compound; space group; case; functional; remark; result; lab value
Na2ScSbTe4; P2/m, #10; -; DFT-HSE06; -; "calculated Eg^dir 1.583 eV; harmonic mean of the directional hole effective masses 0.268 m_e"; -
Sr4Ca2SnGeSe8; C2/m, #12; -; DFT-HSE06; -; calculated Eg^dir 2.338 eV; -
InGa3P2Sb2; Cmm2; -3% uniaxial strain along [100]; DFT-HSE06; -; calculated Eg^dir 0.384 eV; -
MgBeZn4S6; Cm, #8; under uniaxial strain of -2% in the [100] direction; GW (G0W0 from HSE06); -; calculated Eg^dir 4.458 eV; -
Na2ZnSnSe4; I-42m; -; DFT (LDA); -; calculated Eg^dir 1.526 eV; -
MgCdSn2O4; Pmm2, #25; -; sX-LDA; -; "calculated Eg^dir 0.542 eV; 50th-percentile optical transition energy 2.937 eV"; -
MgHg2S3; Cc, #9; under uniaxial strain of -1.2% in the [010] direction; DFT-r2SCAN; -; calculated Eg^dir 1.050 eV; -
Rb2K2ZnP2; R-3m, #166; -; DFT-HSE06; -; calculated Eg^dir 1.731 eV; -
germanium carbide; R3m, #160; -; DFT-HSE06; -; calculated Eg^dir 4.298 eV; -
Mg5STe4; Imm2, #44; -; DFT (LDA); -; calculated Eg^dir 1.809 eV; -
Ca2NiN2; C2/m, #12; -; DFT-HSE06; doubtful; calculated Eg^dir 0.663 eV; -
SnPtSSe3; P3m1; +0.75% shear strain between [0001] and [11-20]; r2SCAN+D3(BJ); -; calculated Eg^dir 1.289 eV; -
Pb2MgSSe2; I4mm, #107; in the Pb2CdSSe2 lattice; DFT-r2SCAN; -; calculated Eg^dir 1.385 eV; -
Ag2GeS3; Cc, #9; -; DFT-HSE06; -; calculated Eg^dir 1.582 eV; Ag2GeS3 (Cmc21): smallest direct gap 2.13 eV (powder, UV-vis diffuse reflectance)
Cs2SnPbSe6; P1; +1% biaxial strain in the (001) plane; DFT-HSE06; doubtful: it relaxed to a cell whose proportions differ from the given one's by over 8%; "calculated Eg^dir 1.500 eV; harmonic mean of the directional hole effective masses 1.983 m_e; energy relative to the unstrained structure 0.483 meV/atom; mean biaxial stress (tension positive) 0.215 GPa"; -
LiNbRuPb; F-43m, #216; -; r2SCANh; -; calculated Eg^dir 1.750 eV; -
Ba3Sc2Bi4; C2/m, #12; (100) in-plane biaxial strain of -0.75%; DFT-r2SCAN; -; calculated Eg^dir 0.719 eV; -
C10H10Au2Cl2N2O2; P-1, #2; -; B1WC; -; calculated Eg^dir 3.280 eV; -
GeSi13; Cm, #8; under uniaxial strain of +0.8% in the [010] direction; DFT-r2SCAN; -; calculated Eg^dir 0.954 eV; -
C5H11NO2; P2_1/c, #14; pressure: 4 GPa; DFT (LDA); -; calculated Eg^dir 5.735 eV; -
Ba2CdBr6; P-31m; -; DFT-HSE06; -; calculated Eg^dir 4.323 eV; -
Mg2CdI6; C2/m, #12; -; DSH; -; calculated Eg^dir 4.687 eV; -
NaCuSe; P63/mmc; -; DFT-HSE06; -; "calculated Eg^dir 1.151 eV; harmonic mean of the directional hole effective masses 0.255 m_e"; -
CdSiP2; I-42d; -; DFT (LDA); -; calculated Eg^dir 1.250 eV; smallest direct gap 2.75 eV (chalcopyrite, 300 K, A, B, C transitions unresolved, electroreflectance)